Calculated properties

When TbSmFe2B8 [I4/mmm] is calculated with DFT-PBE, the E_f is -0.51 eV per atom.

We ran MACE-MPA-0 (machine-learned potential) on trigonal LaYIn2O6 [P3m1] and found that its E_f is -2.55 eV per atom.

We ran DFT-PBE on kappa-Co3AlC and found that its E_f is -0.26 eV per atom.

We ran PBE+U on orthorhombic BaGd2Te4 [Pnma] and found that its E_f is -1.79 eV per atom.

We ran SCAN on cubic Cs3ScI6 [Fm-3m] (remark: doubtful: it includes the strain energy of another functional's geometry) and found that its E_f is -1.75 eV per atom.

We ran MACE-MPA-0 (machine-learned potential) on tetragonal Ca2TiPbO6 [P4/mmm] and found that its E_f is -2.38 eV per atom.

When BaSrZr2O6 [Cmcm] is calculated with DFT-r2SCAN, the E_f is -3.64 eV per atom.

When monoclinic Pb3SnTi2O9 [Cm] is calculated with PBE+rVV10L (remark: doubtful: it includes the strain energy of another functional's geometry), the E_f is -2.07 eV per atom.

When hexagonal TaAlN2 [P-6] is calculated with TPSS (remark: doubtful: it includes the strain energy of another functional's geometry), the E_f is -0.77 eV per atom.

When hexagonal CeYNi6B4 [P6/mmm] is calculated with DFT-r2SCAN (remark: doubtful: it includes the strain energy of another functional's geometry), the E_f is -0.40 eV per atom.

When tetragonal KMnAs [P4/nmm] is calculated with DFT (LDA) (remark: doubtful: it includes the strain energy of another functional's geometry), the E_f is -0.37 eV per atom.

We ran PBE+D3(BJ) on hexagonal YNbSe2Te2 [P-6m2] and found that its E_f is -0.77 eV per atom.

When SnGeSb4Se8 [R-3m] is calculated with DFT-r2SCAN (remark: doubtful: it includes the strain energy of another functional's geometry), the E_f is -0.25 eV per atom.

When tetragonal perovskite SrRuO3 [I4/mcm] is calculated with DFT-r2SCAN (remark: doubtful: it includes the strain energy of another functional's geometry), the E_f is -2.07 eV per atom.

We ran DFT-r2SCAN on VW2Si6 [C2/m] and found that its E_f is -0.35 eV per atom.

When orthorhombic SnSrTi2O6 [Amm2] is calculated with revPBE, the E_f is -2.70 eV per atom.

We ran PET-OMat-S (machine-learned potential) on cubic CeLaCu4 [F-43m] and found that its E_f is -0.06 eV per atom.

When Hf3NbO8 [P4/mmm] is calculated with MACE-MPA-0 (machine-learned potential), the E_f is -3.37 eV per atom.

When orthorhombic TaTi2RuO8 [Pmmm] is calculated with SCAN (remark: doubtful: it includes the strain energy of another functional's geometry), the E_f is -2.75 eV per atom.

We ran DFT-PBE on BaPdZnAs2 [C2/m] and found that its E_f is -0.67 eV per atom.

We ran r²SCAN+rVV10 on orthorhombic LiSn2B4 [Amm2] (remark: doubtful: it includes the strain energy of another functional's geometry) and found that its E_f is 0.48 eV per atom.

When orthorhombic CaPbSn2O6 [Pmm2] is calculated with PBE+D3(BJ), the E_f is -1.73 eV per atom.

When trigonal Ti2Si3C5 [P3m1] is calculated with DFT-PBE (remark: doubtful: it includes the strain energy of another functional's geometry), the E_f is -0.19 eV per atom.

We ran DFT (LDA) on orthorhombic B2NAs [Amm2] (remark: doubtful: it includes the strain energy of another functional's geometry) and found that its E_f is 0.01 eV per atom.

When tetragonal Ti2CO2 [I-4m2] is calculated with PBE+D3(BJ), the E_f is -1.78 eV per atom.

When cubic Li8S3O [Pm-3m] is calculated with DFT-r2SCAN, the E_f is -1.55 eV per atom.

Experiment gives FeCo2Ge (Fm-3m) a formation enthalpy of -46 kJ/mol (give or take 0.022, at 298 K, by direct synthesis calorimetry). We ran DFT-PBE on Heusler FeCo2Ge [Fm-3m] and found that its E_f is -0.16 eV per atom.

We ran MACE-MPA-0 (machine-learned potential) on MgSnN2 [P-6m2] and found that its E_f is -0.30 eV per atom.

When orthorhombic WMo3Te8 [Pmm2] is calculated with rev-vdW-DF2, the E_f is -0.21 eV per atom.

We ran PBE+U on orthorhombic Rb2VF5 [Cmcm] and found that its E_f is -3.12 eV per atom.

When hexagonal NbZrN2 [P-6m2] is calculated with LAK, the E_f is -1.42 eV per atom.

We ran PET-OMat-S (machine-learned potential) on tetragonal IrCo2NiPt4 [P4/mmm] and found that its E_f is 0.09 eV per atom.